honeycomb IrNa₂O₃ | r2SCAN+rVV10 | volume per atom: 11.1 Å³ per atom
perovskite KMgF3 (Pm-3m) | r2SCAN+D3 | low-frequency dielectric constant: 6.0 [experiment: static permittivity = 5.39 (single crystal, infrared reflectivity at room temperature)]
YNi2B2C (I4/mmm) | r2SCAN+rVV10 | polycrystalline shear modulus G: 82.9 GPa | aggregate Young's modulus: 218 GPa | isotropic Poisson's ratio: 0.317 | elastic stiffness coefficient c11: 306 GPa | elastic stiffness coefficient c12: 150 GPa | elastic stiffness coefficient c13: 147 GPa [experiment: C11 = 284 GPa (single crystal, 300 K, ultrasonic time of flight), C12 = 157 GPa (300 K, ultrasound), C13 = 125 GPa (single crystal, 300 K, resonant ultrasound spectroscopy)]
orthorhombic I (Cmce), on the r2SCAN+rVV10 structure | LC-ωPBE | theoretical bandgap energy: 6.29 eV [experiment: band gap = 1.3 eV]
InKO₆Te₂ (Pnma) | DFT-PBE | ΔHf: -1.33 eV atom⁻¹
Na₂O₄S-V | DFT-PBE | lattice parameter a: 5.947 angstrom | lattice parameter b: 9.976 angstrom | cell parameter along the c axis: 12.485 angstrom [experiment: a = 5.868, b = 9.829, c = 12.302 Å (diffraction, on the paper's own axes)]
PbFCl-type ClFSr | RPBE | lattice parameter a: 4.249 angstrom | cell parameter along the c axis: 7.220 angstrom [experiment: a = 4.126, c = 6.958 Å]
Nb (Im-3m) | r2SCAN+D3 | vL: 4.97 km s⁻¹ | transverse sound velocity: 1.70 km s⁻¹ | Debye temperature TD: 209 K [experiment: longitudinal speed of sound = 5.033 km/s (bcc, polycrystal, textured, <110> along BD), transverse speed of sound = 2100 m/s, or 2.1 km/s (bcc), Debye temperature = 275 K (bcc, calorimetric, approximate)]
calcite-type BFeO₃ | r2SCAN+U (remark: the highest polar mode's) | TO phonon frequency at Γ: 1210 cm^-1
Ag₄O₇V₂ (Pbca) | r2SCAN0 | theoretical minimum direct band gap: 3.86 eV
CoTiO3 (R-3) | PBE0 | low-frequency dielectric constant: 20.4 [experiment: static permittivity = 19.5 (ceramic, at microwave frequency)]
β-K₂O₄S | MS2 | elastic stiffness coefficient c33: 56.6 GPa | elastic stiffness coefficient c44: 10.6 GPa | elastic stiffness coefficient c66: 19.1 GPa
half-Heusler MnNiSb (F-43m) | vdW-DF3-opt2 | net magnetic moment μ: 1.33 Bohr magnetons per atom [experiment: saturation moment per atom = 1.33 μB (C1_b half-Heusler)]
malayaite (CaO₅SiSn) | PET-MAD, Reuss's bound at 300 K, on a structure that the potential relaxed and DFT didn't | bulk elastic modulus: 111 GPa
Ca₂CuO₃ (Immm) | HSE06+D3 | lattice parameter a: 3.189 angstrom | lattice parameter b: 3.735 angstrom | cell parameter along the c axis: 12.093 angstrom [experiment: a = 3.259, b = 3.779, c = 12.239 Å (diffraction, on the paper's own axes)]
M-fergusonite NbO₄Sm | PBE0 (remark: 4f levels left out) | theoretical bandgap energy: 6.07 eV [experiment: band gap = 4.95 eV (monoclinic fergusonite, powder, UV-vis diffuse reflectance)]
BFe₁₄Y₂ (P4₂/mnm) | DFT-PBEsol | lattice parameter a: 8.488 angstrom | cell parameter along the c axis: 11.704 angstrom [experiment: a = 8.76, c = 12 Å]
TiCl4 (P21/c) | PET-OMATPES (a learned potential that was trained on r2SCAN), at its own relaxed structure and not DFT's | volume per atom: 32.2 Å³ per atom [experiment: volume = 29.62 Å³/atom (150 K, diffraction)]
LiO₈W₂Yb (P2/c) | PBE+U | net magnetic moment μ: 0.08 Bohr magnetons per atom
O₇Re₂ (P2₁2₁2₁) | HSE06+D3 (remark: D3 may have made this false) | theoretical minimum direct band gap: 4.36 eV
beta-AlLi (Fd3̄m) | B3LYP | volume per atom: 16.1 Å³ per atom
L21 AlHfPd₂ | optB86b-vdW | ΔHf: -0.82 eV atom⁻¹
As₂Pt (Pa3̄) | DFT (LDA) | lattice parameter a: 5.943 angstrom [experiment: a = 5.97 Å (cP12)]
Al₂Fe₃Si₄ (Cmcm) | r2SCAN0 | site-resolved spin magnetic moment of Fe: 2.15 μB